Simulation summary

Task: estimate the GAM result for Ba4Pd4Te3Se in Imm2.
Answer: atomic volume 30.8 A^3/atom

Task: estimate the LDA result for the tantalum platinum silicide TaPtSi in P63mc, hexagonal.
Answer: atomic volume 15.0 A^3/atom

Task: estimate the r2SCAN result for the calcium magnesium tantalum nitride CaMg3Ta2N6 in P1, triclinic.
Answer: atomic volume 14.0 A^3/atom

Task: estimate the WC result for the platinum indium antimonide Pt3InSb in P-6m2, hexagonal.
Answer: atomic volume 19.0 A^3/atom

Task: estimate the r2SCAN result for the Mg-Cu-Pb compound Mg3Cu2Pb in P4/mmm, tetragonal.
Answer: atomic volume 18.7 A^3/atom

Q: What does MACE-MPA-0 (machine-learned potential) give for SrSnO3 in Imma?
A: The atomic volume is 13.7 A^3/atom.
Experimentally, SrSnO3 (Pnma) has a volume of 13.13 Å³/atom (diffraction).

Q: What does SevenNet-l3i5+D3(BJ) (machine-learned potential) give for BSeCl in Amm2, orthorhombic?
A: The atomic volume is 25.5 A^3/atom.

Task: estimate the PET-MAD-S 1.6 (machine-learned potential) result for LaYSeTe in R3m.
Answer: atomic volume 28.9 A^3/atom

Q: What does HSE06 give for the bismuth molybdenum nitride BiMoN3 in Cmcm, orthorhombic (under biaxial strain of -3% in the (001) plane)?
A: The atomic volume is 13.8 A^3/atom.

Q: What does r2SCAN give for In4PAsSb2 in Pmm2, orthorhombic?
A: The atomic volume is 31.0 A^3/atom.

Q: What does PBEsol give for InAl3P4 in Pmm2?
A: The atomic volume is 21.6 A^3/atom.

Q: What does rMS-RPBEl give for the Mo-Pt compound MoPt3 in I4/mmm, tetragonal?
A: The atomic volume is 14.9 A^3/atom.